Computed values

compound, space group, case, functional, remark, result, experiment
Ce2O6Zr, No. 15, -, r2SCAN, -, density 6.80 g/cm³; cohesive energy 7.08 eV/atom, -
ordered Hf1.5Ti0.5N, No. 38, -, r2SCAN, -, calculated band gap 0.00 eV, -
CsN2V, No. 227, Si_V, a hydrogen-like model (on r²SCAN's band mass), a hydrogen-like estimate, "defect's acceptor level, above the valence-band top 0.00 eV; defect's deepest level, from the nearer band edge 0.00 eV", -
LuHgHf2N2, P63/mmc, (10-14) surface, r2SCAN, -, surface energy 1.74 J/m2, -
PoZn(110) surface, No. 216, -, r²SCAN+rVV10, -, surface energy 0.36 J/m2, -
NbO6V2(010) surface, No. 31, -, r2SCAN, -, surface energy 1.12 J/m2, -
As6CdO24Ti4, No. 148, -, an optimally tuned hybrid with spin-orbit coupling, -, calculated band gap 5.75 eV, -
Ca2MoNO5Y, No. 36, -, HSE06, -, calculated band gap 4.14 eV, -
tialite (Al2O5Ti), -, -, r2SCAN, -, calculated band gap 3.47 eV, -
Al2Fe3Nb3, No. 15, -, r2SCAN, the magnetic order is undecided, largest atomic moment 2.49 μB; magnetisation 0.00 T; size of the spin polarisation at Fermi level 0.00 %; lead of parallel spins over the best other order -56 meV per magnetic atom, -
Na2Si4O9, Ccc2, -, G₀W₀@r²SCAN, -, calculated band gap by G0W0 8.56 eV, -
LiCu5P2S8, Pm, -, r2SCAN, -, bulk modulus 75 GPa, -
Mg2N10Ti9, No. 164, -, r2SCAN, -, net moment 0.00 μB/atom, -
HfLu2S6Sn, No. 12, -, HSE06, -, calculated band gap 1.95 eV, -
Ca2Nb2O7, No. 227, -, r2SCAN, -, energy of formation -3.16 eV/atom, Ca2Nb2O7 (P21): formation enthalpy -3346 kJ/mol (298.15 K)
cubic BaZrO3, Pm-3m, -, r2SCAN, -, shear modulus 101 GPa; Young's modulus 250 GPa, "shear modulus 103 GPa (cubic perovskite), Young's modulus 240.5 GPa (polycrystal, 96% dense, 298 K)"
GaAlTe2, Cmc21, -, r²SCAN+rVV10, -, bulk modulus 23 GPa, -
Ba2Fe3LaO8, No. 123, -, r2SCAN, -, volume 13.4 Å³/atom, -
Bi2SeS3, Cmc21, (131) surface, r²SCAN+rVV10, -, surface energy 0.48 J/m2, -
CaO5WZn, No. 12, -, r²SCANh, -, energy of formation -2.41 eV/atom, -
B6In5O18Os, No. 150, -, r2SCAN, -, largest atomic moment 0.54 μB; magnetisation 0.00 T; lead of parallel spins over the best other order -9 meV per magnetic atom, -
CsIr3O6, No. 176, -, "r²SCAN, with faces that a learned potential relaxed and DFT didn't", -, "formation energy of a 5 nm particle, from slabs that a learned potential relaxed and DFT didn't -0.824 eV per atom", -
AgCu2SbSe4, No. 121, -, "r²SCAN+rVV10, from the elastic constants", -, longitudinal sound speed of a polycrystal 3.81 km/s; shear sound speed of a polycrystal 1.71 km/s; Debye temperature from the elastic constants 198 K, -
CaFe5O9, No. 14, -, r²SCAN+U, -, shear modulus 79 GPa; Young's modulus 207 GPa, -